Calculated properties

1. Pd2La2O5 (P42/m): DFT (PBE) volume 14.3 Å³ per atom [lab value: volume = 14.05 Å³/atom (diffraction)]
2. rubidium ferrate (Pnma): r²SCAN+U density 3.78 g/cm³, energy above competing phases 54 meV/atom